DFT results

We ran Eliashberg theory (on r2SCAN's linear response, with PBEsol's spin-orbit correction) on HfZrN2 [P6_3/mmc] (spin-orbit: if heavy) and found that its superconducting temperature by isotropic Eliashberg theory is 0.0 K, its superconducting temperature by anisotropic Eliashberg theory in r2SCAN, with any correction for spin-orbit coupling is 0.0 K, its electron-phonon coupling λ is 0.29, its logarithmic mean energy of the phonons that couple in r2SCAN, with any correction for spin-orbit coupling is 29.9 meV, its Sommerfeld coefficient γ in r2SCAN, with any correction for spin-orbit coupling is 1.76 mJ/(mol K²) and its product of λ and the phonons' mean square energy in r2SCAN, with any correction for spin-orbit coupling is 488 meV².
When brannerite-type ZnV2O6 [C2/m] is calculated with r2SCAN+U, the volume is 11.1 Å³/atom. As measured, ZnV2O6 (C2) has a volume of 11.07 Å³/atom (diffraction).
We ran r²SCAN on MnCo3 [I4/mmm] and found that its energy of formation is -0.11 eV/atom.
We ran r²SCAN on Sr4TiTa3O12 [P4/mmm] and found that its lowest plasma frequency of any direction is 3.87 eV, its highest plasma frequency of any direction is 4.28 eV, its plasma frequency along a is 4.28 eV, its plasma frequency along b is 4.28 eV, its plasma frequency along c is 3.87 eV and its root-mean-square Fermi velocity is 6.18 10⁵ m/s.
We ran r²SCAN on the (11-22) surface of YAs [P-6m2] and found that its ionization energy is 4.20 eV.
When the (21-34) surface of Y6TaO12 [R-3] is calculated with r²SCAN, the surface energy is 1.13 J/m2.
When Cs2Pt3HfTe6 [R-3m] is calculated with r2SCAN+rVV10, the shear modulus is 12 GPa and the Young's modulus is 31 GPa.
When MgBeTeS [R3m] (temperature: 300) is calculated with Boltzmann equation in r2SCAN+rVV10, the mean lattice thermal conductivity at 300 K by the Boltzmann equation in r2SCAN is 27.06 W/(m K), the lattice thermal conductivity in r2SCAN with dispersion forces at 300 K in the worst direction is 17.9 W/(m K), the ratio of the best direction's lattice thermal conductivity to the worst's at 300 K by the Boltzmann equation in r2SCAN is 1.77, the mean width of the phonons, as a share of their frequency, at 300 K by the Boltzmann equation in r2SCAN is 0.60 % and the share of the lattice thermal conductivity that is tunnelling between modes at 300 K by the Boltzmann equation in r2SCAN is 0.24 %.
We ran r²SCAN on Sm3Bi7 [Immm] and found that its spread of the superconducting gap over the Fermi surface in r2SCAN is 39 %, its coherence length without defects in r2SCAN is 124 nm, its London penetration depth without defects in r2SCAN is 88 nm, its product of λ and the phonons' mean square energy in r2SCAN is 54 meV² and its logarithmic mean energy of the phonons that couple is 6.8 meV.
We ran r²SCAN on LuS [P-6m2] and found that its largest atomic moment is 0.26 μB, its magnetisation is 0.24 T, its size of the spin polarisation at Fermi level is 8 % and its lead of parallel spins over the best other order is 5 meV per magnetic atom.
When SiS2 [P42/mcm] is calculated with HSE06, the net moment is 0.00 μB/atom.
We ran r²SCAN on Y2Ge3 [Fmmm] and found that its shear modulus is 46 GPa and its Young's modulus is 115 GPa.
We ran r²SCAN on the (010) surface of Zn7Ga24O4N26 [Imm2] and found that its work function is 4.83 eV.
When Sc2Nb2SnC3 [P6_3/mmc] is calculated with r²SCAN, the phonon-limited resistivity at 300 K is 26.0 μΩ cm.
When Ge3N4 [I-43d] is calculated with r2SCAN+rVV10, the density is 5.78 g/cm³, the energy above competing phases is 43 meV/atom and the cohesive energy is 4.63 eV/atom. When Ge3N4 (phase not stated) is measured, the density is 5.2 g/cm³.
When Mg2AlTaO6 [R3] (temperature: 300) is calculated with Boltzmann equation in PET-MAD, on a structure that the potential relaxed and DFT didn't, the share of the lattice thermal conductivity that is tunnelling between modes at 300 K by the Boltzmann equation in a learned potential is 5.60 %, the share of the heat-carrying phonons' scattering that is by four-phonon collisions at 300 K by the Boltzmann equation in a learned potential is 3.3 %, the free path beyond which half of the heat is carried at 300 K by the Boltzmann equation in a learned potential is 51.0 nm, the lattice thermal conductivity along a at 300 K by the Boltzmann equation in a learned potential is 8.08 W/(m K), the lattice thermal conductivity along b at 300 K by the Boltzmann equation in a learned potential is 8.08 W/(m K) and the lattice thermal conductivity along c at 300 K by the Boltzmann equation in a learned potential is 5.46 W/(m K).